Simulation summary

Compound, Symmetry, System, lab value, Theory, Remark, Result
high-temperature hexagonal Al2BaO4, -, (0001) in-plane biaxial strain of -1.2%, unstrained Al2BaO4 (P6322): volume 14.88 Å³/atom (diffraction), rigid-ion Morse (force field), -, volume per atom 14.5 Å³/atom
tetragonal SiU3, -, (100) in-plane biaxial strain of +3.6%, -, HSE06, "doubtful: the k-mesh, or the interpolation on it, may be too coarse", DOS near E_F (about ±0.2 eV) 1.082 states/eV per atom
Cl2ILi, "P63/mmc, #194", -, -, GGA-PBEsol, -, wavenumber of the lowest-lying optical phonon at the Brillouin zone centre (negative if imaginary) -36.96 cm-1
AlAsBa2Sn, "P21/m, #11", -, -, r²SCAN, doubtful: the gap is so narrow that the bands may be inverted, conduction-band effective mass 0.40 m_0
gamma-GaSe, R3m, "+2.4% uniaxial strain along [1-100], other dimensions held", unstrained GaSe (R3m): band gap 2.0 eV, PBEsol+D3, -, calculated minimum direct band gap 0.689 eV
GeMg6O8, "Fm-3m, #225", (001) in-plane biaxial strain of -0.8%, -, HSE06, -, volume per atom 9.7 Å³/atom
CdZrN2, P3m1, -, -, GGA-PBEsol, without LO-TO splitting, highest optical phonon frequency at Γ 638 cm-1
CrRh, Pmma, -, -, r²SCAN, -, cell parameter a 4.150 Å; b 2.641 Å; unit-cell parameter c 4.585 Å; volumetric mass density 10.24 g cm⁻³; mean nearest-neighbour distance 2.548 Å; minimum distance from Rh to any other atom 2.556 Å
GaH6La, "R-3m, #166", -, -, r²SCAN+rVV10, -, E_f -0.21 eV atom⁻¹
LaPRh, "P63/mmc, #194", -, -, r²SCAN, -, DOS near E_F (about ±0.2 eV) 0.841 states/eV per atom; isotropic shear modulus μ (Hill approximation) 39.72 GPa; modulus of elasticity (Hill average) 107.5 GPa; single-crystal elastic constant C11 202.8 GPa; single-crystal elastic constant C12 128.7 GPa; single-crystal elastic constant C13 75.80 GPa
CoNi3Cu4, R3m, -, -, MACE-MPA-0 (machine-learned potential), -, isotropic shear modulus μ (Hill approximation) 71.69 GPa; modulus of elasticity (Hill average) 187.8 GPa; single-crystal elastic constant C11 296.8 GPa; single-crystal elastic constant C12 123.0 GPa; single-crystal elastic constant C13 85.50 GPa; single-crystal elastic constant C33 302.1 GPa
Sn2TiO4, P42/mbc, +1.5% biaxial strain in the (001) plane, -, r²SCAN, -, volume per atom 15.8 Å³/atom
HfO3Zn, "R-3, #148", -, -, DD-RSH-CAM, -, calculated minimum direct band gap 7.167 eV
BiGaMg2O6, "R3, #146", -, -, GGA-PBEsol, without LO-TO splitting, highest optical phonon frequency at Γ 613 cm-1
Ga6NP4As, P3m1, -, -, HSE06, -, E_f -0.36 eV atom⁻¹
V3Hf2Ta3C8, P2/m, -, -, vdW-DF2, doubtful: it includes the strain energy of another functional's geometry, E_f -0.55 eV atom⁻¹
C16H8Br2P2O2, P21/c, -, -, r²SCAN+rVV10, "doubtful: the cells may differ in a second way, such as a distortion that only some of them made, so their differences needn't come from the stated change", E_f -0.06 eV atom⁻¹
AlPt3, "Pm-3m, #221", (110) in-plane biaxial strain of +1.6%, -, HSE06, -, calculated band gap E_g 0.00 eV
Cd2MgY2Zn2, "P1, #1", -, -, r²SCAN, -, DOS near E_F (about ±0.4 eV) 0.551 states/eV per atom; total energy with respect to the C2/m-ordered phase 10.16 meV atom⁻¹
ScTi5N6, C2/m, at 4 GPa, -, GGA-PBEsol, -, volume per atom 9.4 Å³/atom
Co5CuMoTa, "P4/mmm, #123", -, -, MGGAC, -, DOS near E_F (about ±0.2 eV) 0.370 states/eV per atom; spin polarization near the Fermi level 9.08 %; maximum local spin moment 1.231 μ_B
AlGaRh2V2, "P-6m2, #187", -, -, GGA-PBEsol, -, wavenumber of the lowest-lying optical phonon at the Brillouin zone centre (negative if imaginary) -54.41 cm-1
Cu3PTe4, "I-42m, #121", -, -, GGA-PBEsol, -, volume per atom 25.0 Å³/atom
CeAs5, P21/m, at 4.5 GPa, -, HISS, -, total magnetic moment per atom 0.17 μB per atom